NdMgPO (R3̄m) was studied in PBEsol, where its unit-cell edge length a equals 4.047 angstrom, its c-axis length equals 30.90 angstrom, its mass density equals 4.898 g/cm3 and its average nearest-neighbour interatomic distance equals 2.384 angstrom.

Within r²SCAN, Ti₅Cu₆Al (Immm) (under biaxial strain of +0.8% in the (010) plane) is found to have a unit-cell edge length a of 4.232 angstrom, a b-axis length of 6.368 angstrom, a c-axis length of 12.57 angstrom, a mass density of 6.348 g/cm3, an average nearest-neighbour interatomic distance of 2.562 angstrom and a d_min(Ti–first shell) of 2.573 angstrom.

Within rev-vdW-DF2, silver(I) tricyanomethanide (Ima2) is found to have a unit-cell edge length a of 7.896 angstrom, a b-axis length of 9.732 angstrom, a c-axis length of 6.373 angstrom, a mass density of 2.684 g/cm3, an average nearest-neighbour interatomic distance of 1.316 angstrom and a d_min(N–first shell) of 1.169 angstrom. As measured, it has a = 8.064, b = 9.777, c = 6.279 Å (single crystal, 100 K, single-crystal X-ray diffraction, on the paper's own axes).

C₁₀H₃Br₂Cl₂IN₂ (P1) (external pressure of 1 GPa) was studied in r2SCAN+D3(BJ), where its unit-cell edge length a equals 6.600 angstrom, its b-axis length equals 8.919 angstrom, its c-axis length equals 11.38 angstrom, its mass density equals 2.746 g/cm3, its average nearest-neighbour interatomic distance equals 1.402 angstrom and its d_min(N–first shell) equals 1.318 angstrom. Experiment gives C10H3Br2Cl2IN2 (P1) a = 6.89, b = 9.064, c = 11.774 Å (single crystal, 110 K, single-crystal X-ray diffraction, on the paper's own axes).

BaHgAsF (P4/nmm) (external pressure of 1.5 GPa) was studied in r²SCAN, where its unit-cell edge length a equals 4.458 angstrom, its mass density equals 7.884 g/cm3, its average nearest-neighbour interatomic distance equals 2.725 angstrom, its d_min(Ba–first shell) equals 2.645 angstrom, its distance from Ba to its farthest first-shell neighbor equals 2.645 angstrom and its ΔV/V equals -2.863 %.

Within r²SCAN, AgHgSI (Pmma) (under biaxial strain of +2.4% in the (001) plane) is found to have a unit-cell edge length a of 10.54 angstrom, a b-axis length of 4.767 angstrom, a c-axis length of 9.628 angstrom, a mass density of 6.416 g/cm3, an average nearest-neighbour interatomic distance of 2.589 angstrom and a d_min(S–first shell) of 2.391 angstrom. When AgHgSI (Pmma) is measured, a = 10.159, b = 4.648, c = 9.849 Å (on the paper's own axes). When unstrained AgHgSI (high-temperature orthorhombic) is measured, the density is 6.67 g/cm³ (directly measured density).

Within PBEsol, GdCdAsO (P4/nmm) is found to have a unit-cell edge length a of 4.080 angstrom, a c-axis length of 8.976 angstrom, a mass density of 8.015 g/cm3, an average nearest-neighbour interatomic distance of 2.522 angstrom, a d_min(Gd–first shell) of 2.298 angstrom and a distance from Gd to its farthest first-shell neighbor of 2.298 angstrom.

Within r²SCAN, antiperovskite Ba₃SnO is found to have a unit-cell edge length a of 5.467 angstrom, a mass density of 5.557 g/cm3, an average nearest-neighbour interatomic distance of 2.960 angstrom, a d_min(Sn–first shell) of 3.865 angstrom and a distance from Sn to its farthest first-shell neighbor of 3.865 angstrom. As measured, it has a = 5.444 Å (single crystal, 295 K, single-crystal XRD).